Simulation summary

Q: What does HSE06@PBE give for Bi3SbTe6 (Pm)?
A: The theoretical lowest direct bandgap is 0.695 eV.

Q: What does LDA give for a (010)-oriented surface of thenardite (disodium sulfate) (Fddd) (9.5 Å thick layer)?
A: The average nearest-neighbor distance is 1.720 angstrom, the film thickness t from the outermost nuclear positions is 9.189 angstrom and the closest atom–atom distance is 1.470 angstrom.

Task: estimate the PET-OMAD-S (machine-learned potential) result for the HfTiSi2(010) surface (P21/m) (5.6 Å thick layer).
Answer: surface formation energy 2.0 J m⁻²

Q: What does PBEsol give for Pt2GeSi (Pmma)?
A: The theoretical band gap Eg is 0.0 eV.

Q: What does SevenNet-0 (machine-learned potential) give for Sn3GeF8 (C2)?
A: The polycrystalline shear wave velocity is 1.129 km/s and the elastic Debye temperature θD is 138.9 K.

Q: What does PBE give for TiSn2SiO8 (P3m1) (remark: doubtful: it includes the strain energy of another functional's geometry)?
A: The E_mix (ref. TiSi3O8 and TiSn3O8, both P3m1) is 8.746 meV/atom.

Q: What does PBEsol give for silver subfluoride (Ag2F)?
A: The volume per atom is 14 Å^3/atom.
When Ag2F (P-3m1) is measured, the volume is 14.56 Å³/atom (diffraction).

Task: estimate the PBEsol result for Pb substituting for Al (site 2 of 2) in Al2B3N5 (R3m) (1 in 8).
Answer: total spin moment per cell 0.998 μ_B and largest on-site spin moment 0.203 μ_B

Task: estimate the PBE result for the carbon(10-11) surface (R-3) (3.9 Å thick hydrogen-passivated film) (remark: doubtful: it includes the strain energy of another functional's geometry).
Answer: surface formation energy with respect to the bulk and H2 molecules -1.595 J m⁻²

Task: estimate the PBE+D3(BJ) result for SbGaSe2Te (R3m).
Answer: volume per atom 25 Å^3/atom

Task: estimate the PBE result for dialuminum trisulfide (R-3c).
Answer: lattice constant a 6.080 angstrom and lattice constant c 16.47 angstrom

Task: estimate the PBEsol result for the CoPt2Ni(110) surface (Pmmm) (4.3 Å thick layer).
Answer: total magnetic moment per atom 0.9 μB/atom

Task: estimate the PBE result for the lutetium nickel borocarbide(100) surface (I4/mmm) (6.9 Å thick layer).
Answer: workfunction 4.2 eV

Task: estimate the LDA result for an isolated sheet of InGaSe2 (P3m1) (2-layer).
Answer: energy of cleavage 0.2 J m⁻²

Task: estimate the LDA result for a neutral Ta interstitial in TaNbS2F4 (P4/mmm) (32-atom cell).
Answer: density of electronic states g(E) within roughly 0.4 eV on either side of the Fermi level 0.482 states/eV per atom

Task: estimate the PBE result for a neutral In vacancy in In2MnFeO6 (P-6m2) (30-atom cell) (remark: not the ground state).
Answer: density of electronic states g(E) within roughly 0.4 eV on either side of the Fermi level 0.235 states/eV per atom, spin polarization ratio near the Fermi energy 5.67 %, total spin moment per cell 21.51 μ_B and largest on-site spin moment 2.851 μ_B

Q: What does PET-OMat-S (machine-learned potential) give for CoCuAl (F-43m)?
A: The G_VRH is 3.72 GPa, the modulus of elasticity (Hill average) is 11.06 GPa, the elastic modulus C11 is 121.3 GPa, the elastic modulus C12 is 119.5 GPa, the elastic modulus C44 is 8.59 GPa and the Voigt-Reuss-Hill Poisson ratio ν_VRH is 0.485.

Q: What does PBE+rVV10L give for Hf3ZrC4 (Pm-3m)?
A: The volume per atom is 13 Å^3/atom.

Q: What does LDA give for the (010) surface of GeSi2N4 (P21/m) (7.4 Å film)?
A: The ionization energy is 6.1 eV.

Q: What does RPBE give for the (110) surface of YVO4 (I41/amd) (7.5 Å film) (remark: doubtful: it includes the strain energy of another functional's geometry)?
A: The surface formation energy is 0.5 J m⁻².

Q: What does PBEsol give for a (110) film of AuGaAl (about 11 Å thick, with Mg for the outermost Al)?
A: The workfunction is 4.2 eV.

Q: What does PBE give for Tl4In4I3ClBr4 (I4mm)?
A: The volume per atom is 36 Å^3/atom.

Task: estimate the PBEsol result for a neutral Ge vacancy in Si4C3Ge (Amm2) (relative to the pure elements, supercell of 32 atoms) (remark: doubtful: it includes the strain energy of another functional's geometry).
Answer: formation enthalpy -0.9 eV

Q: What does MACE-MPA-0 (machine-learned potential) give for Ge at the N position (next to 3 Al and 1 In) in Sc2InAl3N6 (P31m) (1 out of 18)?
A: The ΔE_sub is 4.2 eV.